Calculated properties

FeAlO3 (R-3) | r²SCAN+U | cell volume per atom: 9.4 Å^3/atom; vs expt.: FeAlO3 (Pna21): volume = 9.85 Å³/atom (298 K, diffraction)
CaLaAlSiN4 (P21) | r²SCAN+U, at the ground state's structure | estimated depth of the Ce³⁺ 5d level below the conduction band edge: 0.49 eV
Cu7BeGe (Cm) | r2SCAN | mass per unit volume: 8.43 g/cm^3 | energy relative to the most stable decomposition products: 47 meV per atom | E_coh: 3.86 eV/atom | total DOS at the Fermi energy: 0.26 per eV per atom
Cs2CaH4 (I4/mmm) | r²SCAN+rVV10 | E_f: -0.48 eV/atom